{"compound": "Sc3AlN4", "space_group": "P-43m", "system": "-0.75% uniaxial strain along [110]", "method": "GGA-PBEsol", "mean atomic volume [Å^3/atom]": 13.2}
{"compound": "rhombohedral ordered Sn₀.₃Si₀.₇", "space_group": "R3m", "system": "uniaxial strain ε = +3% along [112̄0]", "method": "PET-OMAD-S (machine-learned potential)", "mean atomic volume [Å^3/atom]": 24.3}
{"compound": "rhombohedral ordered In₁.₅Ga₀.₅O₃", "space_group": "R3", "system": "(112̄0) biaxial strain, ε = +2.4%", "method": "PET-MAD-S 1.6 (machine-learned potential)", "mean atomic volume [Å^3/atom]": 12.2}
{"compound": "trigonal MgHfCs₂Br₆", "space_group": "P3̄m1", "method": "GGA-PBEsol", "mean atomic volume [Å^3/atom]": 31.9}
{"compound": "orthorhombic VMgLiO₄", "space_group": "Cmcm", "method": "PBE+U", "net magnetization [Bohr magnetons per atom]": 0.00}
{"compound": "zinc monoselenide", "method": "SevenNet-0+D3(BJ) (machine-learned potential)", "mean atomic volume [Å^3/atom]": 22.7, "experimental value": "volume 22.76 Å³/atom (diffraction)"}
{"compound": "orthorhombic zirconium cobalt trihydride", "space_group": "Cmcm", "system": "applied [001]–[010] shear of +1.12%", "method": "GGA-PBE", "net magnetization [Bohr magnetons per atom]": 0.15}
{"compound": "orthorhombic MoWNb₂Se₈", "space_group": "Pmm2", "method": "r2SCAN+D3(BJ)", "DOS within ~0.4 eV of E_F [states/eV per atom]": 0.439}
{"compound": "tetragonal Al₂RhIr", "space_group": "P4/mmm", "method": "WC", "formation enthalpy [eV/atom]": -1.00}
{"compound": "SnGeO2", "system": "sheet", "method": "HSEsol", "remark": "doubtful", "ionization potential [eV]": 6.29}
{"compound": "hexagonal protactinium mononitride", "space_group": "P6₃/mmc", "method": "GGA-PBEsol", "formation enthalpy [eV/atom]": -1.26}
{"compound": "orthorhombic InCsOS", "space_group": "Pmm2", "method": "GGA-PBE", "m_e* [m_0]": 0.29}
{"compound": "orthorhombic ordered AlAs₀.₅Sb₀.₅", "space_group": "C222", "method": "GGA-PBEsol", "remark": "without LO-TO splitting", "highest-frequency Γ mode without LO–TO splitting [cm-1]": 360}
{"compound": "ZnTe", "space_group": "F-43m", "system": "+3% biaxial strain in the (001) plane", "method": "HSE06@PBE", "calculated band gap [eV]": 1.93, "experimental value": "unstrained ZnTe (cubic, F-43m): band gap 2.26 eV (300 K)"}
{"compound": "fluorite cadmium difluoride", "method": "DFT-LDA", "mean atomic volume [Å^3/atom]": 12.4, "experimental value": "volume 13.03 Å³/atom (diffraction)"}
{"compound": "monoclinic PtNiSi₂", "space_group": "P2₁", "system": "under 12 GPa pressure", "method": "GGA-PBEsol", "mean atomic volume [Å^3/atom]": 12.2}
{"compound": "orthorhombic ordered Zr₀.₅Ti₀.₅O₂", "space_group": "Pmn2₁", "system": "uniaxial strain ε = +3% along [100]", "method": "rigid-ion Morse (force field)", "E_strained − E_unstrained [meV atom⁻¹]": 10.82, "axial stress under uniaxial loading (tensile positive) [GPa]": 5.851}
{"compound": "trigonal ordered WS₀.₅Se₁.₅", "space_group": "P3m1", "system": "(0001) biaxial strain, ε = +1.5%", "method": "PBE+D3(BJ)", "lattice constant a [Å]": 3.296, "lattice constant c [Å]": 12.55, "crystallographic density D_x [g/cm^3]": 8.949, "mean nearest-neighbour (NN) spacing [Å]": 2.504, "minimum distance from S to its nearest neighbors [Å]": 2.431, "maximum first-shell S–neighbour separation r_max [Å]": 2.431}
{"compound": "Zn2STe", "space_group": "P3m1", "method": "PW91", "mean atomic volume [Å^3/atom]": 24.6}
{"compound": "monoclinic AgAsO₂", "space_group": "C2", "system": "uniaxial strain ε = +0.5% along [001]", "method": "GGA-PBEsol", "frequency of the lowest Γ-point optical mode (negative values denote imaginary frequencies) [cm-1]": 50.67, "one-third of the trace of the high-frequency dielectric tensor": 4.631, "isotropically averaged refractive index n(λ → ∞)": 2.152}
{"compound": "Ge3ZrO8", "space_group": "P-4m2", "method": "GGA-PBE", "mean atomic volume [Å^3/atom]": 10.7}
{"compound": "WMo", "space_group": "Cmmm", "method": "GGA-PBE", "DOS within ~0.2 eV of E_F [states/eV per atom]": 0.532, "mean Fermi speed [10⁵ m/s]": 7.751}
{"compound": "tetragonal molybdenum monophosphide", "space_group": "I4₁md", "method": "GGA-PBE", "DOS within ~0.2 eV of E_F [states/eV per atom]": 0.599, "mean Fermi speed [10⁵ m/s]": 4.021}
{"compound": "defect pyrochlore W₂CsO₆", "system": "(001) biaxial strain, ε = +1%", "method": "SevenNet-0 (machine-learned potential)", "mean atomic volume [Å^3/atom]": 16.3}